Computed values

Formula  Space group  Case  Functional  Remark  Result  experimental value
Ti4CrAlC2  P-6m2  magnesium at the titanium position (Mg_Ti) (site 1 of 2), 25% Mg  r2SCAN+rVV10  -  density of states N(E) averaged over approximately EF ± 0.4 eV 0.527 states/eV per atom; spin polarization near EF 0.66 %; net spin magnetic moment per cell 2.751 Bohr magnetons; largest local magnetic moment (spin contribution) 3.431 Bohr magnetons  -
β-Co2P2O7  -  -  r2SCAN+rVV10  doubtful: the run may have ended in a false, metastable or unconverged electronic or spin state  density of states N(E) averaged over approximately EF ± 0.4 eV 0.465 states/eV per atom; spin polarization near EF -100 %  -
L12 PdCu3  Pm-3m  -  HSE12s  -  density of states N(E) averaged over approximately EF ± 0.4 eV 0.221 states/eV per atom  -
rock-salt InAs  -  -  r2SCAN+D3(BJ)+SOC  -  density of states N(E) averaged over approximately EF ± 0.4 eV 0.524 states/eV per atom  -
Sc2AgGa2  P4/mbm  neutral Sc vacancy, 30-atom cell  r2SCAN+D3(BJ)  -  density of states N(E) averaged over approximately EF ± 0.4 eV 0.618 states/eV per atom  -
TaW3S5Te3  Pm  neutral vacant tellurium site (Va_Te) (site 1 of 3), 24-atom cell  HISS  -  density of states N(E) averaged over approximately EF ± 0.4 eV 0.285 states/eV per atom  -
PtAg7  Fm-3m  neutral vacant platinum site (Va_Pt), 32-atom cell  GGA-PBEsol  -  density of states N(E) averaged over approximately EF ± 0.4 eV 0.274 states/eV per atom  -
Mg7YZn5  Cm  neutral vacant magnesium site (Va_Mg) (next to 6 Mg, 2 Y and 4 Zn), 26-atom cell  r2SCAN-L  -  density of states N(E) averaged over approximately EF ± 0.4 eV 0.394 states/eV per atom  -
Pt13Ag3  Amm2  indium at the silver position (In_Ag) (next to 1 Ag and 11 Pt), 1 in 6  HISS  -  density of states N(E) averaged over approximately EF ± 0.4 eV 0.747 states/eV per atom  -
A15 Nb3Al  Pm-3n  Li substituting for Al, 6.25% Li  HSE12s  doubtful: the cells may differ in a second way, such as a distortion that only some of them made, so their differences needn't come from the stated change  density of states N(E) averaged over approximately EF ± 0.4 eV 0.956 states/eV per atom  -
Ag3Sn  Pm-3m  -  vdW-DF-C09  doubtful  density of states N(E) averaged over approximately EF ± 0.4 eV 0.281 states/eV per atom  -
ZrTiGe  P-62m  -  AM05  -  density of states N(E) averaged over approximately EF ± 0.4 eV 0.805 states/eV per atom  -
SrPdPO5  C2/c  Ir substituting for Pd, 1 in 4  HISS  -  density of states N(E) averaged over approximately EF ± 0.4 eV 0.001 states/eV per atom; net spin magnetic moment per cell 1 Bohr magnetons; largest local magnetic moment (spin contribution) 0.357 Bohr magnetons  -
Y8PtGe3Te4  R-3m  -  TM  -  density of states N(E) averaged over approximately EF ± 0.4 eV 0.415 states/eV per atom  -
TiNb6Ga  Amm2  silicon at the gallium position (Si_Ga), 1 in 4  r2SCAN meta-GGA  -  density of states N(E) averaged over approximately EF ± 0.4 eV 1.000 states/eV per atom  -
Nb3WMo2  Cmmm  neutral Nb vacancy (next to 4 Nb and 4 W), 24-atom cell  HSE06 hybrid DFT  -  density of states N(E) averaged over approximately EF ± 0.4 eV 0.660 states/eV per atom  -
Ca4Cu  Cc  -  r2SCAN meta-GGA  -  density of states N(E) averaged over approximately EF ± 0.4 eV 0.873 states/eV per atom  -
Nb2VW  P4/mmm  -  BEEF-vdW  not the ground state; doubtful  density of states N(E) averaged over approximately EF ± 0.4 eV 1.254 states/eV per atom  -
FeAl2B2  P4/mbm  -  vdW-DF2  -  density of states N(E) averaged over approximately EF ± 0.4 eV 0.375 states/eV per atom; spin polarization near EF 1.03 %; largest local magnetic moment (spin contribution) 0.090 Bohr magnetons  -
RhPt  I4_1/amd  neutral vacant platinum site (Va_Pt), 32-atom cell  HSE06 hybrid DFT  -  density of states N(E) averaged over approximately EF ± 0.4 eV 1.066 states/eV per atom  -
L21 NbCo2Al  -  -  MS-B86bl  -  density of states N(E) averaged over approximately EF ± 0.4 eV 0.256 states/eV per atom; spin polarization near EF 94.97 %; largest local magnetic moment (spin contribution) 1.126 Bohr magnetons  ordered moment 0.67 μB (for Co)
Ti4AuZnC2  P-6m2  silicon at the carbon position (Si_C), 1 in 8  HSE06 hybrid DFT  -  density of states N(E) averaged over approximately EF ± 0.4 eV 0.487 states/eV per atom  -
V3C2  Cmcm  -  GGA-PBEsol  -  density of states N(E) averaged over approximately EF ± 0.4 eV 0.499 states/eV per atom  -
Zr2InC  R-3m  neutral vacant indium site (Va_In), 52-atom cell  r2SCAN+SOC  -  density of states N(E) averaged over approximately EF ± 0.4 eV 0.345 states/eV per atom  -